Simulation summary

Within r2SCAN meta-GGA, MnTmC (space group #131) is found to have a volume of 15.7 A^3/atom.
Within r²SCAN+rVV10, scandium(III) telluride (Sc2Te3) (space group #60) (non-spin-polarized) is found to have a volume of 29.5 A^3/atom. Experiment gives Sc2Te3 (Fddd) a volume of 29.41 Å³/atom (298 K, diffraction).